- B2 MgSc, at the lattice parameters of MgLu: DFT-LDA (remark: without LO-TO splitting) highest zone-center phonon frequency 240 cm⁻¹
- Mg2GeSiN4 (space group Pc): rSCAN mean electron effective mass 0.32 electron masses
- Ba1 O9 Ru3 Sr2 (space group P4/mmm, #123), -3% uniaxial deformation along [100]: MACE-MPA-0 (machine-learned potential) volume 12.8 Å³ per atom
- Sb2 Se2 Te1 (space group R3m, #160), biaxial ε∥ = +2%, (0001) plane: PET-OMat-S+D3(BJ) (machine-learned potential) volume 28.4 Å³ per atom [experimental value: unstrained Sb2 Se2 Te1 (R3m): volume 28.79 Å³/atom (diffraction)]
- CuVOSe (space group Pmm2): PET-OMat-S (machine-learned potential) (remark: doubtful: it relaxed to a cell whose proportions differ from the given one's by over 8%) volume 16.6 Å³ per atom
- Cu1 F6 K2 Mn1 (space group Fm-3m, #225): GGA-PBEsol density of states within about 0.2 eV of the Fermi level 0.170 states/eV per atom, spin polarisation near the Fermi level 100 %, largest spin moment on one atom 3.663 μB
- As2 Bi1 O10 Sb1 (space group P-1, #2): MACE-MPA-0 (machine-learned potential) lowest optical phonon at the zone centre (negative if imaginary) 57.85 cm⁻¹
- As1 In4 P3 (space group Cm, #8), biaxial ε∥ = +0.5%, (001) plane: GGA-PBEsol hole mass (harmonic mean over directions) 0.085 m_e, energy relative to the unstrained cell 0.417 meV/atom, mean in-plane stress, positive in tension 0.520 GPa
- In1 Te3 (space group R3m, #160): AM05 density of states within about 0.2 eV of the Fermi level 0.659 states/eV per atom, mean Fermi velocity 5.399 10⁵ m/s
- alpha-Bi2SeO5 (space group Aem2, #39), +0.5% uniaxial deformation along [001]: PBE+D3(BJ) calculated band gap 2.80 eV
- Bi1 Ge1 Sb1 Te4 (space group I-4m2, #119): SevenNet-0 (machine-learned potential) (remark: without LO-TO splitting) highest zone-center phonon frequency 103 cm⁻¹
- Cu4OCl2 (space group I4/mmm): GGA-PBEsol lattice constant a 3.711 Å, lattice constant c 14.59 Å, density 5.636 g/cm³, mean distance to the nearest neighbour 2.132 Å, shortest distance from O to its first shell of neighbours 1.856 Å, longest distance from O to its first shell of neighbours 1.856 Å
- MnFeCoPd (space group P4mm): vdW-DF-C09 net magnetic moment 1.65 μB per atom
- Cd2Bi2O7 (space group Fd-3m): GGA-PBE formation energy -0.86 eV per atom
- C1 Si1 Ta1 Ti1 (space group R3m, #160), P = 6 GPa: SevenNet-l3i5 (machine-learned potential) volume 12.9 Å³ per atom
- Nb1 S4 W1 (space group Cm, #8): r²SCAN+D3(BJ) density of states within about 0.2 eV of the Fermi level 0.408 states/eV per atom
- Ge1 Si3 Y5 (space group P63/mcm, #193): r²SCAN volume 23.6 Å³ per atom
- Bi1 Mn1 Pd1 Sb1 (space group P3m1, #156), biaxial ε∥ = +1.5%, (0001) plane: GGA-PBEsol volume 21.2 Å³ per atom
- Cd1 O6 Sn5 (space group Cm, #8): GGA-PBE (remark: doubtful) hole mass (harmonic mean over directions) 1.430 m_e
- Co3 Fe2 Ni3 (space group P4mm, #99), +1% uniaxial deformation along [001]: GGA-PBEsol volume 10.6 Å³ per atom
- ZrO2 (space group P42/nmc), at 6 GPa: GGA-PBE volume 11.2 Å³ per atom [experimental value: ZrO2 (P42/nmc) at ambient pressure: volume 11.16 Å³/atom (diffraction)]
- Ge1 O4 Si1 (space group Cmmm, #65): SevenNet-l3i5+D3(BJ) (machine-learned potential) formation energy -2.21 eV per atom
- Ga1 In3 S1 Se3 (space group P3m1, #156), biaxial ε∥ = -3%, (0001) plane: DFT-LDA mean electron effective mass 0.10 electron masses
- O1 Sn1, free-standing 2D crystal, -1% equibiaxial in-plane strain: GGA-PBE energy relative to the unstrained cell 0.875 meV/atom, mean in-plane stress, positive in tension -0.420 N/m
- rock salt BiSe: LAK volume 30.8 Å³ per atom [experimental value: volume 26.87 Å³/atom (diffraction)]
- B4 Lu1 Ni1 (space group Pbam, #55): GGA-PBE net magnetic moment 0.00 μB per atom
- La1 Lu1 O3 (space group P63/mmc, #194): MACE-MPA-0 (machine-learned potential) volume 16.2 Å³ per atom
- O8 Ti1 V3 (space group P2/m, #10), (001) biaxial strain, ε∥ = -2.25%, ε⊥ = 0: GGA-PBEsol net magnetic moment 0.24 μB per atom
- TaNbTe8 (space group P422): GGA-PBEsol (remark: doubtful: it includes the strain energy of another functional's geometry) formation energy -0.28 eV per atom
- B1 Fe1 Mn1 O4 (space group Pnma, #62): r²SCAN largest spin moment on one atom 4.460 μB
- Ge2 N4 Si1 (space group P21/m, #11), +2% uniaxial deformation along [001]: PBE0@PBE calculated smallest direct gap 4.785 eV
- wurtzite InP (space group P63mc, #186), +2.25% shear, axes [11-20] and [1-100]: PET-OMat-S (machine-learned potential) energy relative to the unstrained cell 1.243 meV/atom, shear stress 0.682 GPa